First-principles data

wurtzite GaP (P63mc), (10-10) surface, 13.4 Å film by rSCAN -> computed smallest valence-to-conduction band gap at the same k-point 1.808 eV; vs expt.: GaP (wurtzite, P63mc): band gap 2.13 eV (nanostructure, 4 K)
β-trisilicon tetranitride, C replacing N (site 2 of 2), substituted fraction x = 1/16 by PBE (remark: doubtful: it includes the strain energy of another functional's geometry) -> ΔE_sub 3.2 eV
ReWSe4 (Cm), ultrathin sheet, layer count 3 by r²SCAN -> electron work function 4.3 eV
SnZn2SiN4 (Pc) by PW91 -> conduction-band effective mass 0.18 m₀
KSbP2S7 (C2), neutral P vacancy, 33-site supercell by PBE -> total spin moment per cell 1 Bohr magnetons, largest on-site spin moment 0.192 Bohr magnetons
AuSbTe2 (R3m) by MACE-MPA-0 (machine-learned potential) -> average volume per atom 29 Å³ per atom
HgCd3MgTe5(100) (Imm2), 9.4 Å thick by PBE -> electron affinity (EA) 4.1 eV
GaAlIn4P4As2 (Cm) by revPBE+D3(BJ) -> computed energy band gap 0.7 eV
TaV5N6 (P-62m) by PET-OMAD-S (machine-learned potential) -> single-crystal elastic constant C44 180.7 GPa, highest phonon frequency at q = 0 for the cell used in the calculation 743.6 cm⁻¹, ν_VRH 0.246, longitudinal sound speed in the polycrystalline material 8.295 km s⁻¹, isotropic aggregate VS 4.816 km s⁻¹, Debye temperature ΘD from the average sound velocity 773.6 K
HfZr3O8 (P-42m) by AM05 -> computed width of the largest electronic gap close to EF 4.083 eV, computed occupied-unoccupied gap 4.083 eV
carbon dioxide(0001) (P3_121), 7.7 Å thick by r²SCAN -> electron affinity (EA) 3.7 eV
CuK5Sb2 (R-3m) by PBE+D3(BJ) -> formation enthalpy -0.4 eV atom⁻¹